First-principles data

Hg7MgS6Se2 in P3m1
functional: DFT-LDA
remark: doubtful: it includes the strain energy of another functional's geometry
heat of formation: -0.40 eV per atom

Al4TeSeP2 in Fmm2, at 1.5 GPa
functional: DFT-LDA
electronic density of states near the Fermi level (within about 0.2 eV): 0.303 states/eV per atom

Mn2K2O3 in P21/c, biaxial ε_∥ = -2.25%, (100) plane
functional: GGA-PBE
max. atomic spin moment m_s: 4.334 Bohr magnetons
strain energy: 5.460 meV per atom
mean in-plane normal stress in the tension-positive convention: -2.264 GPa

Sn3SiGe4 in P-43m, +2.4% biaxial strain in the (001) plane, other dimensions held
functional: GGA-PBEsol
mean nearest-neighbour distance: 2.559 Å
shortest Si–neighbor distance in the first coordination shell: 2.491 Å
longest Si–neighbour distance in the first coordination sphere: 2.491 Å

aluminum phosphate in I-4
functional: GGA-PBEsol
volume: 15.8 Å³ per atom
measured: AlPO4 (P3121): volume 12.89 Å³/atom (diffraction)

CsMn2P2 in I4/mmm, +0.8% biaxial strain in the (001) plane
functional: PW91
net magnetization: 0.70 Bohr magnetons per atom

W3S5Te, sheet, -0.75% biaxial strain in its plane
functional: GGA-PBEsol
remark: doubtful
VBM depth below vacuum: 5.11 eV

4H-zinc sulfide, initial structure: P63mc
functional: GGA-PBE
volume: 20.2 Å³ per atom
measured: volume 19.81 Å³/atom (4-layer polytype, diffraction)

GeHf5N8 in I-4
functional: r²SCAN
calculated min. direct gap: 2.126 eV

ZnMnSe2 in R3m
functional: GGA-PBE
remark: not the ground state
volume: 24.7 Å³ per atom

cubic Laves phase Pd2Ca
functional: AM05
electronic density of states near the Fermi level (within about 0.2 eV): 0.546 states/eV per atom
isotropic shear modulus μ (Hill approximation): 46.07 GPa
modulus of elasticity (Hill average): 121.4 GPa
C11: 153.6 GPa
C12: 89.37 GPa
C44: 58.69 GPa

Ni2Pd in Immm, collinear AFM, moments changing sign from one (010) plane to the next
functional: GGA-PBE
volume: 12.4 Å³ per atom

HfSi3O8 in P2
functional: SevenNet-0 (machine-learned potential)
volume: 8.9 Å³ per atom

Pt2PdCo3 in P3m1
functional: MACE-MPA-0 (machine-learned potential)
isotropic shear modulus μ (Hill approximation): 84.29 GPa
modulus of elasticity (Hill average): 223.2 GPa
C11: 358.5 GPa
C12: 157.3 GPa
C13: 133.6 GPa
C33: 341.8 GPa

Ni2GaAs in Pmn21
functional: GGA-PBE
a-axis length: 3.472 Å
cell parameter along the b axis: 5.451 Å
c lattice constant: 5.848 Å
ρ_calc: 7.864 g/cm^3
mean nearest-neighbour distance: 2.368 Å

BaSrIn2O5 in Cc
functional: GGA-PBE
remark: doubtful
directional harmonic mean hole mass ⟨1/m_h*⟩⁻¹: 0.773 m₀

HfZr3 in P-6m2
functional: PET-OMAD-S (machine-learned potential)
volume: 22.3 Å³ per atom

tungsten mononitride in P63mc, biaxial ε_∥ = -3.6%, (0001) plane
functional: SCAN
electronic density of states near the Fermi level (within about 0.2 eV): 0.542 states/eV per atom
average band velocity magnitude at E_F: 4.846 10⁵ m/s
strain energy: 53.69 meV per atom
mean in-plane normal stress in the tension-positive convention: -21.44 GPa

CaIn2C2 in P2/m, on the lattice of CaGa2C2
functional: r²SCAN
electronic density of states near the Fermi level (within about 0.2 eV): 0.309 states/eV per atom

ZrHfY4O10 in Amm2
functional: GGA-PBE
volume: 15.8 Å³ per atom

indium(III) telluride, 2D form, cell parameters taken from Sb2Te3
functional: r²SCAN
mean nearest-neighbour distance: 2.941 Å
vertical distance between the top and bottom atoms: 6.936 Å
In-site bond length averaged over the 6 nearest neighbours: 3.032 Å

Ba2LiRbCl6 in P4/mmm, at a pressure of 3 GPa
functional: BLYP
electron effective mass m*: 0.57 m₀

LuYO3 in R32
functional: GGA-PBEsol
electron effective mass m*: 0.43 m₀

GaInN2 in P-6m2
functional: MACE-MPA-0 (machine-learned potential)
volume: 13.6 Å³ per atom